First-principles data

r2SCAN meta-GGA gives the (001) surface of Co2Pt2Cu3 in C2/m (11.9 Å film) a magnetic moment of 0.64 Bohr magnetons per atom. optB88-vdW predicts that AgSn2TeSe3 in R-3m has a N(E) within ~0.4 eV of E_F of 0.424 states/eV per atom. PET-OMAD-S (machine-learned potential) gives SnGe3C in Cm a transverse sound velocity v_t of the polycrystalline aggregate of 2.594 km s⁻¹ and a Debye temperature from elastic constants of 319.7 K. r2SCAN+SOC gives a neutral calcium vacancy (next to 3 Ca, 1 La and 12 Zn) in Zn8LaCa3 in P3 (36-site supercell) a N(E) within ~0.4 eV of E_F of 0.454 states/eV per atom. DFT (PBEsol) gives a (1 0 0)-oriented Zn3AuSr surface in I4mm (film 4.3 angstroms in thickness) (remark: doubtful) an electron work function of 3.24 eV. r2SCAN meta-GGA gives a (1 0 0)-oriented AuMg2BaSi surface in I4mm (film 6.8 angstroms in thickness) (remark: doubtful) a N(E) within ~0.2 eV of E_F of 0.543 states/eV per atom. rev-vdW-DF2 gives a neutral Te interstitial in PtSeTe in P-3m1 (24-atom cell, from the pure elements) a formation energy of 2.97 eV. rVV10 gives a freestanding sheet of ReMo4S9Te in Cm (2-layer slab) a theoretical bandgap of 0.00 eV. r2SCAN meta-GGA gives a (11-20)-oriented ZnIrLa surface in P-6m2 (film 6.5 angstroms in thickness) a N(E) within ~0.2 eV of E_F of 0.418 states/eV per atom. DFT (PBEsol) gives InPd2Ce2 in P4/mbm a N(E) within ~0.4 eV of E_F of 3.574 states/eV per atom, a spin polarization P close to the Fermi level of 10.20 % and a largest on-site spin moment of 0.108 μB. HISS gives a (10-10) film of Y3PSe2 (about 14 Å thick ({211} on the underlying cubic axes), with Sc for the outermost Y) a N(E) within ~0.2 eV of E_F of 0.305 states/eV per atom. DFT (PBEsol) gives niobium monoselenide in P-6m2 a cell volume per atom of 17.3 Å³/atom. DFT (PBEsol) predicts that Si substituting for Ge in Sr2NiGe in R3m (1 in 7) has an energy of substitution of 0.10 eV. HSE06 hybrid DFT predicts that a (10-10)-oriented Pb4S2SeTe surface in R-3m (film 6.2 angstroms in thickness) has a theoretical lowest direct bandgap of 0.851 eV. B3LYP gives a neutral Ag vacancy in AgBiSBr2 in Cmcm (30-atom cell) (remark: doubtful) a net spin magnetisation per cell of 1 μB. SevenNet-0 (machine-learned potential) gives a freestanding sheet of V2ZrHf2Se10 in C2/m (1-layer) (remark: doubtful: it includes the strain energy of another functional's geometry) an E_f of -1.04 eV per atom. r2SCAN+rVV10 gives selenium on the copper site (site 2 of 2) in Cu3BaO4 in Cmmm (site fraction 1/12) an energy of substitution of 1.47 eV. r2SCAN+rVV10 predicts that Ge substituting for P in Fe2P2O7 in C2/m (1 in 6) has a net spin magnetisation per cell of 25 μB and a largest on-site spin moment of 3.695 μB. r2SCAN meta-GGA gives a neutral interstitial copper atom in CoCaS2O8 in C2/m (36-site supercell) a net spin magnetisation per cell of 8 μB and a largest on-site spin moment of 2.425 μB. SOGGA predicts that gallium on the silicon site (3-fold site) in PtZrSi2 in Cmcm (site fraction 1/36) (remark: doubtful: it includes the strain energy of another functional's geometry) has an energy of substitution of 0.66 eV. r2SCAN+D3(BJ)-ATM gives a neutral interstitial oxygen atom in La8SiBi5 in I-4 (28-site supercell) a N(E) within ~0.4 eV of E_F of 0.775 states/eV per atom. DFT (PBEsol) gives a neutral arsenic vacancy (site 3 of 3) in Al4GaP2As3 in R3m (70-site supercell) (remark: doubtful: this method may have relaxed the cell to another structure than the given one) a theoretical maximum bandgap in the neighbourhood of the Fermi energy of 0.782 eV. DFT (PBEsol) gives a (0 1 0)-oriented ordered Sc0.5Ga0.5N surface in Cm (film 8.4 angstroms in thickness) a VBM depth below vacuum of 4.20 eV. DFT-LDA gives barium on the strontium site in strontium orthostannate in Cmce (site fraction 1/8) a theoretical maximum bandgap in the neighbourhood of the Fermi energy of 2.879 eV and a theoretical HOMO-LUMO energy gap ΔE_HL of 2.879 eV. Measurements on undoped Sr2SnO4 (Cmce) find an optical gap of 4.6 eV (roughly, at an unstated temperature, by optical absorption).